compound & space group & system & theory & result & lab value \\
\hline
ordered Ge0.375Si0.625 & Cm & - & PET-MAD-S 1.6 (machine-learned potential) & ΔEf 0.00 eV/atom & - \\
Si2N2O & Cmc21 & +3% uniaxial strain along [010] & SevenNet-0 (machine-learned potential) & cell volume per atom 12.4 A^3/atom & unstrained Si2N2O (Cmc21): volume = 11.81 Å³/atom (diffraction) \\
calcite-type iron carbonate & - & (11-20) plane strained biaxially by +1% & PBEsol & net spin moment 0.80 μ_B/atom & - \\
CuKH2O2 & Amm2 & under an applied pressure of 6 GPa & PBE & a-axis lattice constant 3.246 Å; lattice parameter b 3.197 Å; lattice constant c 12.40 Å; ρ 3.528 g/cm3; nearest-neighbor distance averaged over all atoms 1.442 Å; mean Cu-site bond distance (CN = 10) 2.343 Å & - \\